Calculated properties

r2SCAN predicts that a silicon substitutional on arsenic (SiAs) in NaH4AsO5 [P21/m] (1 out of 4) has a net magnetic moment of the simulation cell (spin only) of 1 μ_B and a maximum atom-resolved spin moment of 0.592 μ_B. SOGGA predicts that a neutral molybdenum vacancy defect (VMo) (site 2 of 2) in TiTaMo4 [Cmmm] (36-atom simulation cell) has an electronic density of states near the Fermi level (within about 0.4 eV) of 0.741 states/eV per atom. PBEsol gives PbSn3Te4 [Cmmm] a cell length a of 8.960 Å, a cell parameter along the b axis of 12.66 Å, a length of lattice vector c of 4.469 Å, a D_calc of 7.035 g cm⁻³, an avg. NN distance rNN of 3.147 Å and a mean interatomic distance between tellurium and its 6 nearest neighbouring atoms of 3.164 Å. HISS gives a neutral sulfur vacancy defect (VS) (next to 3 Ta) in TaSn3S2Se6 [P3m1] (36-atom simulation cell) an electronic density of states near the Fermi level (within about 0.4 eV) of 0.141 states/eV per atom. r2SCAN predicts that a zinc substitutional on aluminum (ZnAl) in purple plague (AuAl2) (1 out of 16) has a cell length a of 6.007 Å, a mean dopant–neighbour distance over the 4 closest atoms of 2.637 Å and a volume change per atom of 0.089 %. PBEsol predicts that the (110) surface plane of MnGa2O4 [C2/m] (8.6 Å thin film) (remark: not the ground state) has a vacuum work function of 4.09 eV. rVV10 gives VSn3S6Se2 [P2/m] an electronic density of states near the Fermi level (within about 0.4 eV) of 0.389 states/eV per atom, a spin polarisation near the Fermi level of 46.21 % and a maximum atom-resolved spin moment of 0.848 μ_B. LDA gives the (11-20) surface of MgCdTe2 [R3m] (11.4 Å film) (remark: doubtful: it includes the strain energy of another functional's geometry) a γ_surf of 0.41 J/m². HSE06+D3(BJ) gives a tin substitutional on bismuth (SnBi) (site 1 of 4) in BiBr [P-1] (1 out of 16) a theoretical electronic gap between occupied and empty levels of 0.504 eV, a net magnetic moment of the simulation cell (spin only) of 1 μ_B and a maximum atom-resolved spin moment of 0.250 μ_B. HSE06 gives a neutral sodium vacancy defect (VNa) (6-fold site) in Na3InP2O8 [C2/m] (42-atom supercell, referenced to the pure elements) (remark: doubtful: it includes the strain energy of another functional's geometry) an E_f of 5.67 eV. r2SCAN gives CsC2N5 [C2/c] (remark: doubtful) an effective mass of electrons of 5.14 m₀. optB88-vdW predicts that Ga4Al3P3Sb4 [R3m] has a theoretical electronic gap between occupied and empty levels of 0.000 eV. r2SCAN+D3(BJ) predicts that CaRh2GaSi [I4mm] has an enthalpy of formation of -0.94 eV per atom. As measured, bulk BiGaTeO6 (P312) has a band gap of 3.49 eV (298 K, UV-vis diffuse reflectance). HSEsol+SOC gives the (11-20) surface plane of BiGaTeO6 [P312] (10.4 Å thin film) a theoretical minimum direct energy gap of 3.432 eV. r2SCAN gives LaAg2Zn2 [I4/mmm] an enthalpy of formation of -0.26 eV per atom. optB88-vdW gives a zinc substitutional on indium (ZnIn) in Au3InBi2 [C2/m] (1 out of 6) (remark: doubtful: it includes the strain energy of another functional's geometry) a ΔE_sub of 0.35 eV.